How well do first-principles methods describe SrV4O9 (P4/n)?

Volume. Calculations give 13.59 Å³/atom with HSE06, 13.28 Å³/atom with r2SCAN+U, 12.68 Å³/atom with r2SCAN+rVV10, 13.2 Å³/atom with r2SCANh and 13.26 Å³/atom with r2SCAN. Measurements give 13.19 Å³/atom (diffraction).